## In3Ga2As2Bi3 (No. 160)
SevenNet-0 (machine-learned potential) results
remark: without LO-TO splitting
top zone-centre optical mode: 196 1/cm

## magnesium boron nitride (No. 194)
PET-MAD-S 1.6 (machine-learned potential) results
remark: without LO-TO splitting
top zone-centre optical mode: 1791 1/cm

## Cu2In3 (P-3m1), on the lattice of Ni2In3
HSE results
remark: without LO-TO splitting
top zone-centre optical mode: 208 1/cm

## cesium iridium selenide (CsIrSe2) (No. 194), with the lattice vectors of CsIrS2
r²SCAN results
remark: without LO-TO splitting
top zone-centre optical mode: 248 1/cm

## Mg2CdAu3Zn2 (Immm)
GGA-PBEsol results
remark: without LO-TO splitting
top zone-centre optical mode: 244 1/cm

## Ba2SnGe (Amm2), +0.75% biaxial strain in the (001) plane
GGA-PBEsol results
remark: without LO-TO splitting
top zone-centre optical mode: 163 1/cm

## 2H-aluminum phosphide, biaxial ε∥ = -1.6%, (0001) plane
r²SCAN results
remark: without LO-TO splitting
top zone-centre optical mode: 454 1/cm

## La4Ag3Zn intermetallic (No. 123), at a pressure of 8 GPa
r²SCAN results
remark: without LO-TO splitting
top zone-centre optical mode: 143 1/cm

## CaH4O2Br2 (No. 12)
r²SCAN results
remark: without LO-TO splitting
top zone-centre optical mode: 3626 1/cm

## HfPdCuIn intermetallic (No. 216), biaxial ε∥ = +1.5%, (110) plane
r²SCAN results
remark: without LO-TO splitting
top zone-centre optical mode: 163 1/cm

## BaSrH3Br (C2/m)
GGA-PBEsol results
remark: without LO-TO splitting
top zone-centre optical mode: 993 1/cm

## Sc2RuNi intermetallic (No. 123)
HSE results
remark: without LO-TO splitting
top zone-centre optical mode: 325 1/cm

## cobalt silver telluride (CoAgTe4) (No. 10), at a pressure of 0.5 GPa
GGA-PBEsol results
remark: without LO-TO splitting
top zone-centre optical mode: 245 1/cm

## Mg2Cd3Se5 (R-3m), +1.8% shear strain between [1-100] and [11-20]
HSE results
remark: without LO-TO splitting
top zone-centre optical mode: 300 1/cm

## barium vanadium fluoride (BaV2F6) (No. 162)
SevenNet-l3i5 (machine-learned potential) results
remark: not the ground state; without LO-TO splitting
top zone-centre optical mode: 388 1/cm

## orthorhombic nickel germanide (No. 62), -3% (001) biaxial strain, out-of-plane dimension fixed
GGA-PBEsol results
remark: without LO-TO splitting
top zone-centre optical mode: 313 1/cm

## zirconium molybdenum sulfide (ZrMoS4) (No. 160)
rVV10 results
remark: without LO-TO splitting
top zone-centre optical mode: 401 1/cm

## tin lead silicide (Sn2PbSi5) (No. 111), under uniaxial strain of -0.75% in the [001] direction
r²SCAN results
remark: without LO-TO splitting
top zone-centre optical mode: 426 1/cm

## RbMg4P2As (P4/mmm)
PBEsol+D3(BJ) results
remark: without LO-TO splitting
top zone-centre optical mode: 366 1/cm

## lithium cadmium aluminum oxide (LiCd2AlO4) (No. 121)
MACE-MPA-0 (machine-learned potential) results
remark: without LO-TO splitting
top zone-centre optical mode: 645 1/cm

## Pb6Se3TeS2 (No. 12)
PET-OMAD-S (machine-learned potential) results
remark: without LO-TO splitting
top zone-centre optical mode: 182 1/cm

## zinc silicide (Zn4Si) (No. 87)
HSE results
remark: without LO-TO splitting
top zone-centre optical mode: 179 1/cm

## SrBeSbH (P3m1)
GGA-PBEsol results
remark: without LO-TO splitting
top zone-centre optical mode: 1463 1/cm

## B19 TiPd
MACE-MPA-0 (machine-learned potential) results
remark: without LO-TO splitting
top zone-centre optical mode: 215 1/cm

## In2GaAl2N5 (Imm2)
PET-MAD-S 1.6+D3(BJ) (machine-learned potential) results
remark: without LO-TO splitting
top zone-centre optical mode: 770 1/cm

## Ag5Sn intermetallic (No. 155), +3.6% (10-10) biaxial strain, out-of-plane dimension fixed
r²SCAN results
remark: without LO-TO splitting
top zone-centre optical mode: 122 1/cm

## KIBr2 (No. 194)
DFT-LDA results
remark: without LO-TO splitting
top zone-centre optical mode: 215 1/cm

## 2H-tantalum disulfide, ε = +3% along [1-100], all other strain components zero
rVV10 results
remark: without LO-TO splitting
top zone-centre optical mode: 379 1/cm
experiment: unstrained TaS2 (2H, P63/mmc): highest zone-centre phonon = 404 cm⁻¹ (single crystal, 300 K, Raman spectroscopy)

## CaCu4Tl intermetallic (No. 216)
r²SCAN results
remark: without LO-TO splitting
top zone-centre optical mode: 236 1/cm

## lanthanum scandium oxide (LaSc5O9) (No. 8), under uniaxial strain of -0.8% in the [010] direction
GGA-PBEsol results
remark: without LO-TO splitting
top zone-centre optical mode: 667 1/cm

## NiCo2SiGe (No. 187)
HSE results
remark: without LO-TO splitting
top zone-centre optical mode: 469 1/cm

## potassium gold sulfide (KAuS) (No. 63)
r²SCAN results
remark: without LO-TO splitting
top zone-centre optical mode: 326 1/cm